First-principles data

formula & symmetry & system & functional & cell volume per atom [A^3/atom] & lab value \\
\hline
YAuAl & F$\bar{4}$3m & - & MACE-MPA-0 (machine-learned potential) & 24 & - \\
Li$_2$IrIn & F$\bar{4}$3m & - & PBEsol & 15 & Li2IrIn (Fm-3m): volume 17.01 Å³/atom (diffraction) \\
orthorhombic PtSi & - & +2% biaxial strain in the (001) plane & PBE & 16 & unstrained PtSi (Pnma): volume 14.79 Å³/atom (diffraction) \\
CaIn2Si2 & P4mm & - & PBE+D3(BJ) & 27 & - \\
HgTe & P63/mmc & - & PET-MAD-S 1.6 (machine-learned potential) & 36 & HgTe (F-43m): volume 33.85 Å³/atom (diffraction) \\
InGaO$_3$ & R32 & - & PET-OMat-S (machine-learned potential) & 12 & InGaO3 (P63/mmc): volume 11.42 Å³/atom (diffraction) \\
AlB$_4$N$_4$P & Cm & at 5 GPa & rev-vdW-DF2 & 9 & - \\
Sb$_2$Te$_3$ & R$\bar{3}$m & - & PBE+D3 & 32 & volume 31.97 Å³/atom (302 K, diffraction) \\